MoTiHf2N4 (P4mm) (at 6 GPa) was studied in PBE, where its mean atomic volume equals 11 Å³ per atom.
Experimentally, AuTi (Pm-3m) has a volume of 17.23 Å³/atom (diffraction). Within EAM (force field), B2 AuTi is found to have a mean atomic volume of 18 Å³ per atom.
Within PBE, GeSi3 (P3m1) is found to have a mean atomic volume of 21 Å³ per atom.
Within MACE-MPA-0 (machine-learned potential), TaScSn2O6 (Fm-3m) is found to have a mean atomic volume of 14 Å³ per atom.
Within PBEsol, SnHgPb3S5 (I4mm) (at 4 GPa) is found to have a mean atomic volume of 23 Å³ per atom.
Within PBE+D3(BJ), Zn2STe (P3m1) (-2.25% biaxial strain in the (11-20) plane) is found to have a mean atomic volume of 23 Å³ per atom.
HfZnCu2S4 (I-4) was studied in PBEsol, where its mean atomic volume equals 19 Å³ per atom.
In experiments on FeN (F-43m), the volume is 9.99 Å³/atom (diffraction). Within r²SCAN, gamma''-iron mononitride is found to have a mean atomic volume of 9 Å³ per atom.
Within PBE+D3, B2NP (Cm) (+1.2% uniaxial strain along [001]) is found to have a mean atomic volume of 10 Å³ per atom.
BiMn2AsO6 (R3) was studied in CHGNet 0.3.0 (machine-learned potential), where its mean atomic volume equals 13 Å³ per atom.
AlCuRu (F-43m) was studied in rSCAN, where its mean atomic volume equals 15 Å³ per atom.
AlScBN3 (P3m1) was studied in MACE-MPA-0 (machine-learned potential), where its mean atomic volume equals 10 Å³ per atom.
Within GFN1-xTB (tight binding), W4S7Se (Pm) is found to have a mean atomic volume of 17 Å³ per atom.
Fe3Au (Pm-3m) was studied in LDA, where its mean atomic volume equals 12 Å³ per atom.
Within EAM (force field), AlCuAg (P3m1) (-2.4% uniaxial strain along [0001]) is found to have a mean atomic volume of 15 Å³ per atom.
Within PET-OMat-S (machine-learned potential), InScN2 (R-3m) is found to have a mean atomic volume of 12 Å³ per atom.